DFT results

With PBE+D3(BJ), we obtain for Ga3Al2P5 (space group Cm) a reciprocal of the direction-averaged inverse hole effective mass of 0.265 m0. With HSE06@PBE, we obtain for Ga5P2As3 (100) (space group Imm2) (3.9 Å film) (remark: doubtful: the k-points may have missed a band edge, or a crossing of bands) an EA of 3.4 eV. Calculations on Sr2CaReS6 (space group I4/m) with r²SCAN (remark: doubtful: the average over energy may be far from the value at the Fermi level itself, and can even change the other way) yield a density of states within about 0.4 eV of the Fermi energy of 0.508 states/eV per atom. Calculations on platinum diantimonide (11-20) (space group P-3m1) (3.9 Å film) with PBE (remark: doubtful: it includes the strain energy of another functional's geometry) yield a surface energy per unit area of 0.5 J m⁻². With PBEsol, we obtain for Al2PAs (11-20) (space group R3m) (13.9 Å film) a theoretical energy gap of 0.8 eV. With PBE, we obtain for α-tin (space group Fd-3m) a density of states within about 0.4 eV of the Fermi energy of 0.106 states/eV per atom, an isotropic shear modulus μ (Hill approximation) of 20.22 GPa, a Hill-averaged Young's modulus of 51.00 GPa, a C11 of 54.38 GPa, a C12 of 26.20 GPa and a C44 of 25.75 GPa. In the lab, it shows a C11 of 69 GPa (inelastic neutron scattering), a C12 of 29 GPa (diamond) and a C44 of 36.2 GPa (semiconducting form). In the lab, Sn (I41/amd) shows a Young's modulus of 55 GPa (298 K). In the lab, Sn (tetragonal, I41/amd) shows a shear modulus of 18.4 GPa. Calculations on Sr4HfZrO8 (space group P2/m) with SevenNet-l3i5 (machine-learned potential) yield a bulk modulus B_0 of 111 GPa. With LDA, we obtain for wurtzite zinc selenide (space group P63mc) an atomic volume of 22 A^3/atom. As measured, it has a volume of 22.39 Å³/atom (diffraction). With PBEsol, we obtain for NaLiGe4N6 (space group Cm) an atomic volume of 12 A^3/atom. With r²SCAN, we obtain for TiTaAl4 (100) (space group P2/m) (12.1 Å film) a density of states within about 0.2 eV of the Fermi energy of 0.408 states/eV per atom. Calculations on Pd2LiBi (space group P4/mmm) with PET-OMat-S (machine-learned potential) yield an atomic volume of 18 A^3/atom. With HSE06, we obtain for a neutral V_O center (next to 1 Al) in ScBi2AlO6 (space group R3) (30-atom cell) (remark: doubtful) a theoretical maximum gap around the Fermi energy of 1.742 eV.